Within PBE, In3AlN3As (space group Pm) is found to have a cell volume per atom of 17.4 Å^3/atom.
CdZn5S6 (space group #156) was studied in PBE, where its cell volume per atom equals 21.0 Å^3/atom.
Hf2ZrSe4Te2 (space group #156) was studied in rev-vdW-DF2, where its cell volume per atom equals 26.5 Å^3/atom.
Within PBEsol, Cd6S3SeTe2 (space group #156) (+0.75% uniaxial strain along [11-20]) is found to have a cell volume per atom of 28.4 Å^3/atom.
Within SevenNet-0 (machine-learned potential), PtNi3 (space group #12) (+2% uniaxial strain along [010]) is found to have a cell volume per atom of 12.3 Å^3/atom.
Within r2SCAN, MgHf2O5 (space group #63) (-2.4% uniaxial strain along [010]) is found to have a cell volume per atom of 13.0 Å^3/atom.
Within PBEsol, ordered W0.5Mo0.5Al5 (space group #149) is found to have a cell volume per atom of 15.2 Å^3/atom.
GaAlNP (space group R3m) was studied in PBEsol+D3(BJ), where its cell volume per atom equals 14.9 Å^3/atom.
CdGa2O4 (space group #160) was studied in MACE-MPA-0 (machine-learned potential), where its cell volume per atom equals 12.5 Å^3/atom.
B6NP3Sb2 (space group #156) was studied in r2SCAN, where its cell volume per atom equals 12.9 Å^3/atom.
LiH2OCl (space group #63) (+0.75% biaxial strain in the (100) plane) was studied in PBE, where its cell volume per atom equals 11.6 Å^3/atom. Experiment gives unstrained LiH2OCl (Cmcm) a volume of 11.10 Å³/atom (diffraction).
YScIn2N4 (space group R-3m) (-1.5% uniaxial strain along [11-20]) was studied in PBEsol, where its cell volume per atom equals 12.5 Å^3/atom.
NiAs-type MoN (space group #194) (-2.4% uniaxial strain along [0001]) was studied in LDA, where its cell volume per atom equals 9.6 Å^3/atom. When unstrained MoN (P63mc) is measured, the volume is 10.01 Å³/atom (diffraction).
GeC5 (space group #156) was studied in r2SCAN, where its cell volume per atom equals 7.7 Å^3/atom.
CrSi2 (space group P6422) was studied in PBEsol, where its cell volume per atom equals 11.6 Å^3/atom. Experimentally, it has a volume of 12.02 Å³/atom (diffraction).
In2TeP (space group #99) (at 1 GPa) was studied in PBEsol, where its cell volume per atom equals 25.1 Å^3/atom.